HSE run on NaTlBa2Br6 [R3] finished: calculated Eg^dir = 5.011 eV
DD-r2SCANH run on zinc-blende Si0.5Ge0.5 finished: calculated Eg^dir = 2.494 eV
PBEsol+D3(BJ) run on BAl3P3Sb [Amm2] finished: calculated Eg^dir = 0.805 eV
DFT-LDA run on trigonal LaSc2LuO6 [P3m1] finished: calculated Eg^dir = 3.592 eV
r2SCAN+rVV10 run on trigonal CaBi2O6 [P-31m], +1% biaxial strain in the (0001) plane, other dimensions held finished: calculated Eg^dir = 1.833 eV
r²SCAN run on rhombohedral AlN (aluminum nitride) [R3m] finished: calculated Eg^dir = 4.910 eV; vs measured: AlN (F-43m): smallest direct gap 5.93 eV (film, spectroscopic ellipsometry)
HSE run on rhombohedral HInO2 [R3m] finished: calculated Eg^dir = 3.929 eV; vs measured: HInO2 (Pmn21): optical gap 3.7 eV (at an unstated temperature, by diffuse reflectance, on a powder)
DFT-LDA run on rhombohedral AlB4P3As2 [R3m], at 1.5 GPa (remark: doubtful: the gap is so narrow that the bands may be crossed or inverted) finished: calculated Eg^dir = 1.530 eV